Compound, Space group, System, Functional, Remark, Result, experiment
HfGeO4, P-4m2, -, PBE0@PBE, -, computed energy band gap 3.08 eV, -
In2SbBi, #99, under 3 GPa pressure, LAK, doubtful, D(EF) 0.289 states/eV per atom; mean magnitude of the group velocity on the Fermi surface 7.555 10⁵ m/s, -
V2SrF10, #5, -, PBE+U, -, largest on-site spin moment 0.980 μB, -
NiFe5, #65, under uniaxial strain of +1% in the [100] direction, DFT-PBEsol, -, cell volume per atom 10.8 Å3/atom, -
GeSiO4, Imm2, at 2.5 GPa, DFT-r2SCAN, -, a-axis lattice constant 5.398 Å; unit cell dimension b 8.413 Å; c-axis lattice parameter 9.288 Å; density 2.594 g/cm^3; avg. NN distance rNN 1.627 Å; minimum first-shell distance around O 1.591 Å, -
Al5InSb6, #157, "(10-10) biaxial strain, ε = -1.2%", DFT-PBE, -, cell volume per atom 30.7 Å3/atom, -
Cs3KAg2As2, Pm, -, RPBE, -, computed energy band gap 1.03 eV, -
SnSiO4, P2, -, DFT (LDA), doubtful: it includes the strain energy of another functional's geometry, heat of formation -2.28 eV per atom, -
SnHfZn4O8, #10, cell parameters taken from Cd4HfSnO8, DFT-r2SCAN, doubtful, orientationally averaged effective hole mass (harmonic average) 1.201 m0, -
Ho3Co11C4, P6/mmm, -, DFT-PBE, -, a-axis lattice constant 4.999 Å; c-axis lattice parameter 9.511 Å, -
AlBN2, #156, "uniaxial [11-20] strain of -3%, laterally clamped", RPBE, -, computed minimum direct band gap 5.133 eV, -
SiO2, #33, "[100], [010] shear strain component = +1.5%", DFT-HSE06, -, computed energy band gap 7.42 eV, "unstrained SiO2 (quartz, P3121): band gap = 9.0 eV (approximate)"
Ag3NaH4, #47, -, DFT-r2SCAN, -, heat of formation 0.21 eV per atom, -
Ti4ZrN5, #166, "(10-10) biaxial strain, ε = -0.8%", PET-OMat-S (machine-learned potential), -, elastic strain energy 1.997 meV per atom; half-trace of the in-plane stress tensor (compression negative) -3.976 GPa, -
MoW3O12, #38, under uniaxial strain of +2.4% in the [010] direction, DFT-r2SCAN, doubtful, electron band mass 0.26 m0, -
InAuCs2I6, #31, -, HSE06@PBE, -, computed minimum direct band gap 1.047 eV, -
Y2ScAlO6, P-6m2, at 1.5 GPa, DFT-PBEsol, -, cell volume per atom 12.4 Å3/atom, -
InSbNi2O6, #146, "(0001) biaxial strain, ε = +2%", PW91+U, -, largest on-site spin moment 1.722 μB, "unstrained InSbNi2O6 (trigonal corundum-related Ni3TeO6 type, R3): ordered moment = 1.89 μB (for Ni, 1.7 K, neutron powder diffraction)"
Ga3In5Te8, #5, -, HSE06@PBE, -, computed energy band gap 0.47 eV, -
SnZnN2, #160, -, MACE-MPA-0+D3(BJ) (machine-learned potential), -, cell volume per atom 13.8 Å3/atom, -
chlorargyrite (AgCl), -, -, PBE+D3, -, orientationally averaged effective hole mass (harmonic average) 0.689 m0, -
GaAlCO, #160, under 5 GPa pressure, DFT-r2SCAN, -, computed energy band gap 0.00 eV, -
Cu3ZnO4, #107, -, PBE+D3(BJ), -, heat of formation -0.51 eV per atom, -
NiPtCo2Si4, #6, "(001) biaxial strain, ε = -3%", DFT-PBE, -, computed energy band gap 0.00 eV, -
CdPbSeTe, #156, -, DFT-PBEsol, -, computed minimum direct band gap 1.065 eV, -
Ru5Ni3Ge4, Pmm2, -, vdW-DF, -, computed energy band gap 0.00 eV, -
2H-WSe2, P63/mmc, "-2.25% biaxial strain in the (0001) plane, other dimensions held", PET-MAD-S 1.6+D3(BJ) (machine-learned potential), -, elastic strain energy 15.47 meV per atom; half-trace of the in-plane stress tensor (compression negative) -5.528 GPa, -
As, #123, -, r²SCAN+D3(BJ), -, density 6.399 g/cm^3; avg. NN distance rNN 2.684 Å; a-axis lattice constant 2.684 Å; c-axis lattice parameter 2.700 Å; minimum pair distance r_min around As sites 2.684 Å, "As (grey, rhombohedral, R-3m): density = 5700 kg/m³, or 5.7 g/cm³"
NbZrBaKO6, #216, "(001) biaxial strain, ε = +0.8%", SCAN, doubtful, orientationally averaged effective hole mass (harmonic average) 1.414 m0, -
SnSi2O6, C222, -0.8% biaxial strain in the (001) plane, MACE-MPA-0 (machine-learned potential), -, elastic strain energy 0.600 meV per atom; half-trace of the in-plane stress tensor (compression negative) -0.726 GPa, -
ZnO, -, "freestanding sheet, +1.5% equibiaxial in-plane strain", DFT-r2SCAN, -, conduction band minimum below the vacuum level 3.33 eV, -
Li4AsH, #88, -, DFT-PBEsol, -, a-axis lattice constant 5.335 Å; c-axis lattice parameter 12.49 Å; density 1.938 g/cm^3; avg. NN distance rNN 1.974 Å; minimum first-shell distance around H 1.864 Å; distance from hydrogen to the furthest atom in its first coordination sphere 1.864 Å, -